According to DFT (PBE), Rb3NaMg4F12 [Im-3m] has an a of 8.176 Å.
At the DFT (PBEsol) level, Ta substituting for Zr in HfZr2Ti2N5 [C2/m] (25% Ta) shows an a of 10.33 Å, a b-axis length of 3.112 Å, a lattice parameter c of 7.617 Å, a ⟨d_NN⟩ (dopant site, 6-fold coordination) of 2.195 Å and a relative change in mean atomic volume of -1.291 %.
At the DFT (PBEsol) level, hexagonal COSc2 [P-6m2, no. 187] shows an a of 3.764 Å, a lattice parameter c of 4.462 Å, a crystal density of 3.577 g cm⁻³, a mean nearest-neighbour (NN) spacing of 2.173 Å and a closest atom–atom distance of 2.173 Å.
According to r2SCAN meta-GGA, monoclinic N8Nb4Ta3V [Cm, no. 8] has an a of 16.23 Å, a b-axis length of 2.927 Å and a lattice parameter c of 7.626 Å.
At the DFT (PBEsol) level, Zn incorporated on the Ga sublattice in cubic Be4GaRe [F-43m, no. 216] (1-in-4 replacement) shows an a of 6.165 Å, a ⟨d_NN⟩ (dopant site, 16-fold coordination) of 2.589 Å and a relative change in mean atomic volume of -0.248 %.
At the r2SCAN meta-GGA level, Pb incorporated on the Li sublattice in cubic AlH6LiNa2 [Fm-3m, no. 225] (1-in-4 replacement) shows an a of 7.598 Å, a ⟨d_NN⟩ (dopant site, 6-fold coordination) of 2.136 Å and a relative change in mean atomic volume of 14.42 %.
According to DFT (PBEsol), Rb incorporated on the Ba sublattice in cubic barium tin oxide (1-in-7 replacement) has an a of 4.129 Å, a ⟨d_NN⟩ (dopant site, 12-fold coordination) of 2.996 Å and a relative change in mean atomic volume of 0.282 %.
At the DFT-LDA level, trigonal MoN2Ti [P-3m1, no. 164] shows an a of 2.817 Å, a lattice parameter c of 5.500 Å, a crystal density of 7.551 g cm⁻³, a mean nearest-neighbour (NN) spacing of 2.116 Å and a closest atom–atom distance of 2.102 Å.
According to DFT (PBE), O incorporated on the N sublattice in anti-NiAs-type niobium mononitride (1-in-18 replacement) has an a of 2.981 Å, a lattice parameter c of 5.587 Å, a ⟨d_NN⟩ (dopant site, 6-fold coordination) of 2.254 Å and a relative change in mean atomic volume of 0.283 %.
According to DFT (PBEsol), Co substituting for Si (site 3 of 7) in GeSi7 [P1] (1 in 28) has an a of 3.880 Å, a b-axis length of 6.630 Å, a lattice parameter c of 6.650 Å, a ⟨d_NN⟩ (dopant site, 4-fold coordination) of 2.197 Å and a relative change in mean atomic volume of -1.517 %.
At the DFT (PBEsol) level, Al incorporated on the B sublattice in orthorhombic BC2N [Pmm2, no. 25] (1-in-8 replacement) shows an a of 2.554 Å, a b-axis length of 2.588 Å, a lattice parameter c of 3.704 Å, a ⟨d_NN⟩ (dopant site, 4-fold coordination) of 1.789 Å and a relative change in mean atomic volume of 4.811 %.
At the DFT (PBEsol) level, Hf incorporated on the Sc sublattice in rhombohedral BiO3Sc [R3c, no. 161] (1-in-6 replacement) shows an a of 5.741 Å, a lattice parameter c of 14.28 Å, a ⟨d_NN⟩ (dopant site, 6-fold coordination) of 2.083 Å and a relative change in mean atomic volume of 0.559 %.
According to DFT (PBE), Pd incorporated on the Ag sublattice in hexagonal AgAl [P-6m2, no. 187] (12.5% Pd doping) has an a of 2.966 Å, a lattice parameter c of 4.357 Å, a ⟨d_NN⟩ (dopant site, 12-fold coordination) of 2.839 Å and a relative change in mean atomic volume of -1.824 %.
At the r2SCAN meta-GGA level, cubic Ga2IrLi [Fm-3m, no. 225] shows an a of 6.030 Å, a crystal density of 10.26 g cm⁻³, a mean nearest-neighbour (NN) spacing of 2.611 Å and a closest atom–atom distance of 2.611 Å. In the lab, it shows a = 6.032 Å (295 K, powder X-ray diffraction).
According to DFT (PBE), rhombohedral Pd2ScSn2Ta [R3m, no. 160] has an a of 4.450 Å, a lattice parameter c of 21.92 Å, a crystal density of 8.957 g cm⁻³, a mean nearest-neighbour (NN) spacing of 2.688 Å and a closest atom–atom distance of 2.648 Å.
According to DFT (PBE), P substituting for C in HfTiC [R3m] (under +0.5% of biaxial strain in the (0001) plane, 25% P) has an a of 3.215 Å, a lattice parameter c of 15.36 Å, a ⟨d_NN⟩ (dopant site, 6-fold coordination) of 2.395 Å and a relative change in mean atomic volume of 2.252 %.